DFT results

Formula, Symmetry, Case, measured, Theory, Remark, Result
Ti5Ga, Cmmm, -, -, HSE06, -, calculated bandgap 0.00 eV
Mn4Pt5 intermetallic, "I4/mmm, tetragonal", -, -, HSE06, not the ground state, total magnetic moment per atom 2.04 μB per atom
HgMn2GeO6, R3, -, -, HSE06, -, largest local magnetic moment (spin contribution) 4.553 μB
RbKH2I4, I422, +3% uniaxial strain along [100], -, PBEsol, -, mean atomic volume 35.3 A^3/atom
silver niobium tungsten oxide (AgNbWO6), "P-42_1m, tetragonal", -, -, DD-r2SCANH, -, E_onset (α = 10 μm⁻¹) 4.496 eV; optical reflectance for 589 nm light 15.51 %; refractive index n (λ = 589 nm) 2.300; k at 589 nm 0.000; refractive index n (λ = 193 nm) 2.214; k at 193 nm 1.249
IrIn4, Im-3m, on the lattice of FeIn4, -, HSE06, -, DOS within ~0.2 eV of EF 0.599 states/eV per atom
lithium lutetium telluride (LiLuTe2), "R-3m, rhombohedral", -, -, PET-OMAD-S+D3(BJ) (machine-learned potential), -, formation energy per atom -1.10 eV per atom
Fe3Zn intermetallic, "Fm-3m, cubic", -, -, PBEsol+DMFT, -, largest screened d-shell local moment in the paramagnetic phase 2.162 μB; max. d-shell μ_inst 2.501 μB
ordered In0.75Al0.25P, "R-3m, rhombohedral", under uniaxial strain of +3% in the [0001] direction, -, r2SCAN, -, lattice parameter a 3.775 Å; unit-cell parameter c 38.51 Å; density ρ 5.191 g/cm3; mean nearest-neighbour (NN) spacing 2.679 Å; shortest P–X distance (X in the first shell) 2.580 Å; first-shell P bond distance (max.) 2.776 Å
C4H20Cl6Ir2O6, P-1, "+3% uniaxial strain along [100], other dimensions held", -, rVV10, -, strain energy 0.852 meV atom⁻¹; axial stress under uniaxial loading (tensile positive) 0.770 GPa
Li2MgGeTe4, I-4, -, -, WC, -, bulk modulus 27 GPa
CrMn2 intermetallic, "Fd-3m, cubic", -, -, PBEsol, -, formation energy per atom 0.08 eV per atom
gold indium antimonide (Au2In2Sb), "P3m1, trigonal", -, -, r2SCAN, -, formation energy per atom -0.06 eV per atom
UTi2, Fd-3m, -, -, r2SCAN, -, bulk modulus 103 GPa
monoclinic In2Ge2O7, -, applied [001]–[010] shear of +4.5%, -, r2SCAN, -, electron band mass 0.26 m_0
Cd7HgSeTe7, "R3m, rhombohedral", -, -, r2SCAN, -, directional harmonic mean hole mass ⟨1/mh*⟩⁻¹ 0.203 m_0
BaPbMnO4, I4mm, -, -, HISS, -, calculated bandgap 1.60 eV
Bi2LaGaO6, R3, -, -, r2SCAN, -, median optical excitation energy 6.512 eV
Ti2TaS2Se4, P3m1, on the lattice of Ti2VS2Se4, -, r2SCAN+D3(BJ), -, mean nearest-neighbour (NN) spacing 2.519 Å; average distance from the Ta site to its 6 nearest neighbors 2.482 Å
LaCoPb2 intermetallic, "Cmcm, orthorhombic", -, -, r2SCAN, -, formation energy per atom -0.25 eV per atom
copper manganese oxide (CuMnO2), "P-1, triclinic", -, "ordered moment = 3.05 μB (triclinic, magnetically ordered, powder, for Mn, earlier neutron diffraction)", HSE06, -, largest local magnetic moment (spin contribution) 3.290 μB
magnesium tin sulfide (Mg4Sn3S7), "Imm2, orthorhombic", 2 GPa, -, GW (G0W0 from r2SCAN), -, calculated minimum vertical band gap 1.060 eV
α-cristobalite SiO2, -, -, "C33 = 42.4 GPa (single crystal, Brillouin scattering), C44 = 67.2 GPa (single crystal, Brillouin scattering), Poisson's ratio = -0.166 (low cristobalite), Debye temperature = 475 K (cristobalite, low-temperature limit); SiO2 (amorphous): longitudinal speed of sound = 5.95 km/s (isotropic glass); SiO2 (amorphous, vitreous silica): transverse speed of sound = 3750 m/s, or 3.75 km/s (ultrasonics)", PBEsol, -, C33 43.76 GPa; C44 70.58 GPa; Poisson's ratio from the Hill-averaged bulk and shear moduli -0.246; longitudinal sound speed in the polycrystalline material 5.420 km s⁻¹; shear sound speed (polycrystalline) 4.194 km s⁻¹; Debye temperature from elastic constants 543.1 K
barium strontium indium arsenide (Ba2SrIn2As4), "C2/m, monoclinic", biaxially strained by +2.4% in the (001) plane, -, HSE06, -, calculated minimum vertical band gap 0.630 eV; strain energy 8.566 meV atom⁻¹; direction-averaged in-plane stress σip (positive for tension) 1.854 GPa
lithium chromium bromide (Li2CrBr4), "C2/m, monoclinic", "+1.6% (010) biaxial strain, out-of-plane dimension fixed", -, r2SCAN, doubtful, directional harmonic mean hole mass ⟨1/mh*⟩⁻¹ 3.639 m_0
AlGaS2Se, Cmc21, +1.6% biaxial strain in the (010) plane, -, HSE06+D3, -, calculated bandgap 3.15 eV
KNaLiAu3P2, R3m, -, -, SOGGA11-X, -, E_onset (α = 10 μm⁻¹) 2.382 eV; refractive index n (λ = 589 nm) 3.575; refractive index n (λ = 193 nm) 1.643; k at 193 nm 2.141
FeGaO3, P63/mmc, -, -, PBEsol+DMFT, -, largest screened d-shell local moment in the paramagnetic phase 4.768 μB; max. d-shell μ_inst 4.789 μB
Fe3Ni intermetallic, "R-3m, rhombohedral", -, -, MS0, -, total magnetic moment per atom 2.21 μB per atom
IrMn intermetallic, "P4/mmm, tetragonal", biaxially strained by +1% in the (001) plane, -, HSE06, -, calculated bandgap 0.00 eV
Pd2Si5GeP4, "P1, triclinic", "ε = -4.5% along [010], all other strain components zero", -, PBEsol, -, strain energy 26.13 meV atom⁻¹; axial stress under uniaxial loading (tensile positive) -11.32 GPa
GaAlNBi, "P3m1, trigonal", -, -, PET-MAD-S 1.6 (machine-learned potential), -, formation energy per atom -0.10 eV per atom